HSE06@PBE gives InGa2N3 in No. 156 a calculated Eg of 1.37 eV.
GLLB-SC predicts that WMo3Se8 in No. 25 (ε_biax = -0.75% in the (010) plane) has a calculated Eg of 1.46 eV.
Experimentally, ZrTiO4 (alloy, Pbcn) has a band gap of 3.65 eV (diffuse reflectance at room temperature). GW (G₀W₀@PBE) predicts that ZrTiO4 in No. 65 has a calculated Eg of 3.52 eV.
Measurements on SbSI (Pnma) find an optical gap of 1.95 eV (paraelectric, 300 K, optical absorption edge). HSE06@PBE predicts that SbSI in No. 62 has a calculated Eg of 2.23 eV.
HSE06@PBE gives KBiHf2O6 in No. 225 a calculated Eg of 2.29 eV.
In the lab, unstrained PbS0.5Se0.5 (alloy, Fm-3m) shows a band gap of 0.33 eV (300 K). HSE06 gives Pb2SSe in No. 129 (ε_biax = -1.5% in the (001) plane) a calculated Eg of 0.71 eV.
Measurements on LiBaF3 (Pm-3m) find a band gap of 9.8 eV. HSE06@PBE gives inverse perovskite LiBaF3 a calculated Eg of 8.88 eV.
PBE gives Ni4AlAs3 in P-6m2 (-1% uniaxial strain along [0001]) a calculated Eg of 0.00 eV.
HSE06 gives a free-standing 2D crystal of TiSSe (lattice fixed to that of ZrSSe) a calculated Eg of 1.12 eV.
r²SCAN+rVV10 predicts that HgPbSe2 in No. 99 (pressurized to 2 GPa) has a calculated Eg of 0.00 eV.
PBE gives Mn2CuAuIn8 in No. 89 (ε_[110] = -2%, uniaxial) a calculated Eg of 0.00 eV.
In the lab, ZnTe (phase not stated) shows a band gap of 2.26 eV (300 K, direct; zincblende and wurtzite not distinguished). HSE06 gives ZnTe in No. 181 a calculated Eg of 1.33 eV.